1. HfV2P (Cmcm): HSE06 density of electronic states g(E) within roughly 0.2 eV on either side of the Fermi level 0.344 states/eV per atom
2. CdZn3S2Te2 (P3m1), antimony at the tellurium position (site 1 of 2), 1-in-8 replacement: PET-OMat-S (machine-learned potential) substitution energy 1.4 eV
3. Cd4Zn2S5Te (P1), antimony at the sulfur position (site 5 of 5), 1-in-10 replacement: B3LYP (remark: doubtful) theoretical widest gap in the density of states around EF 0.389 eV, net magnetic moment of the simulation cell (spin only) 0.999 μ_B, maximum local spin moment 0.331 μ_B
4. Cs2IrF6 (Fm-3m), neutral Cs vacancy, 36-atom cell: LDA density of electronic states g(E) within roughly 0.4 eV on either side of the Fermi level 0.600 states/eV per atom, spin polarization P close to the Fermi level -59.60 %, net magnetic moment of the simulation cell (spin only) 4.998 μ_B, maximum local spin moment 0.785 μ_B
5. In5As2Sb3 (C2/m), neutral antisite antimony on the indium sublattice (site 3 of 3), 30 atoms per supercell, pure elements as reference: r2SCAN formation energy E_f 0.4 eV
6. Mo2S2SeTe, bromine at the selenium position in a sheet, 1-in-6 replacement: HISS (remark: doubtful) theoretical widest gap in the density of states around EF 1.243 eV, theoretical electronic gap between occupied and empty levels 1.243 eV
7. Tl2MnGeCl6 (R-3): M06-SX (remark: not the ground state) theoretical widest gap in the density of states around EF 3.654 eV, theoretical electronic gap between occupied and empty levels 3.654 eV, maximum local spin moment 4.598 μ_B
8. Hf2ZrTi2S10 (C2/m), two-dimensional structure, 2-layer slab: r²SCAN+D3(BJ) orientationally averaged effective hole mass (harmonic average) 0.238 m_0
9. InGaAs2 (P4/mmm): r2SCAN transverse elastic wave velocity in the polycrystal 2.360 km/s, ΘD (elastic) 283.8 K
10. Ba2AuO2Cl (R-3m), neutral Ba vacancy, 42-atom cell: mBEEF net magnetic moment of the simulation cell (spin only) 2 μ_B, maximum local spin moment 0.251 μ_B
11. Sn2Si2Ge3 (P1), neutral Ge vacancy (site 5 of 6), 42-atom cell: PBEsol maximum change in position of a host atom 1.993 Å
12. Sr2Cu3O5 (Cmmm): HSE06 density of electronic states g(E) within roughly 0.4 eV on either side of the Fermi level 0.209 states/eV per atom
13. L21 NbCo2Al, cadmium at the cobalt position, doped with 12.5% cadmium: PBEsol density of electronic states g(E) within roughly 0.4 eV on either side of the Fermi level 0.598 states/eV per atom, spin polarization P close to the Fermi level -12.79 %, net magnetic moment of the simulation cell (spin only) 6.04 μ_B, maximum local spin moment 1.028 μ_B
14. TiTa2Nb2 (C2/m), (100)-oriented surface, 20.0 Å slab: r2SCAN vacuum work function 3.9 eV
15. TiW2NbO8 (Cmm2), (100)-oriented surface, 10.1 Å slab: r2SCAN average nearest-neighbor distance 1.920 Å, geometric slab thickness excluding atomic radii 9.311 Å, smallest interatomic separation 1.803 Å
16. YSc3In2N6 (C2), oxygen at the nitrogen position (site 1 of 3), 1-in-18 replacement: PBEsol substitution energy -2.4 eV
17. BSe, two-dimensional structure: HSEsol ionization energy 6.3 eV
18. Zr4Co7Ge6 (Im-3m), neutral Co vacancy (6-fold site), 34-atom cell: PBEsol density of electronic states g(E) within roughly 0.4 eV on either side of the Fermi level 0.575 states/eV per atom
19. Ta2GaC MAX phase (P63/mmc), tin at the tantalum position, 1-in-16 replacement: HSE06 substitution energy 4.8 eV
20. InGa2Sn (P4/nmm): PBEsol lattice parameter a 4.914 Å, unit-cell parameter c 7.394 Å
21. Pb2Sn2S3Te (P-1), (100)-oriented surface, 13.8 Å slab: HISS (remark: doubtful: it includes the strain energy of another functional's geometry) E_surf 0.2 J m-2
22. NaNdO2 (I41/amd), (001)-oriented surface, 5.3 Å slab: HSE06 maximum local spin moment 2.826 μ_B
23. PtSeTe (P3m1), neutral tellurium vacancy, 27 atoms per supercell, pure elements as reference: PET-MAD-S 1.6 (machine-learned potential) (remark: doubtful: it includes the strain energy of another functional's geometry) formation energy E_f 2.1 eV
24. Cu2VS4 (P-42m): rVV10 density of electronic states g(E) within roughly 0.2 eV on either side of the Fermi level 0.811 states/eV per atom, arithmetic mean of the Voigt and Reuss shear moduli 11.42 GPa, polycrystalline Young's modulus (Hill) 30.33 GPa, C11 94.41 GPa, C12 14.63 GPa, C13 13.77 GPa
25. Ta2Al3 (Fdd2), (100) surface, 9.1 Å film: EAM (force field) E_surf 0.9 J m-2
26. Pb2SeTe (Pmn21): SevenNet-l3i5 (machine-learned potential) volume 33 Å³ per atom
27. Ta4Mo5 (I4/mmm), (110)-oriented surface, 20.3 Å slab: HSE06 (remark: doubtful: it includes the strain energy of another functional's geometry) E_surf 2.9 J m-2
28. Fe6GaSi (P4/mmm): PBEsol formation energy -0.2 eV per atom
29. Ti3Nb3Al10 (Cmmm), tantalum at the niobium position (next to 12 Al), 1-in-6 replacement: SOGGA density of electronic states g(E) within roughly 0.4 eV on either side of the Fermi level 0.555 states/eV per atom
30. Sc3As2S, (10-10) film, about 10 Å thick ({211} on the underlying cubic axes), with In for the outermost Sc: r2SCAN density of electronic states g(E) within roughly 0.2 eV on either side of the Fermi level 0.170 states/eV per atom
31. Sr2Zn3O5, thin (010)-oriented layer, ~8 Å thick, indexed on the ordered crystal's axes, outermost Zn replaced by Hg: HSE06 CBM depth below vacuum 3.2 eV
32. orthorhombic LaScO3 (Pnma): HSE06 theoretical widest gap in the density of states around EF 5.872 eV, theoretical electronic gap between occupied and empty levels 5.872 eV [experimental value: band gap 6.0 eV (onset of optical conductivity)]